Simulation summary

## R-phase bismuth iron oxide
HSEsol results
computed smallest direct gap: 3.303 eV
largest on-site spin moment: 3.923 μ_B
measured: ordered moment = 3.7 μB (perovskite, for Fe, neutron diffraction)

## B20 ruthenium monosilicide
rev-vdW-DF2 results
computed smallest direct gap: 0.332 eV
measured: band gap = 0.31 eV (activated resistivity)

## MgZnO₂ (space group P3m1), (112̄0) in-plane biaxial strain of +3%, no out-of-plane cell relaxation
HSE06@PBE results
computed smallest direct gap: 3.305 eV
measured: MgZnO2 (alloy, P63mc): band gap = 4.5 eV (film)

## rock salt lead monoselenide
GW (G₀W₀@PBE) results
computed smallest direct gap: 0.781 eV
measured: smallest direct gap = 0.29 eV (rocksalt, 300 K)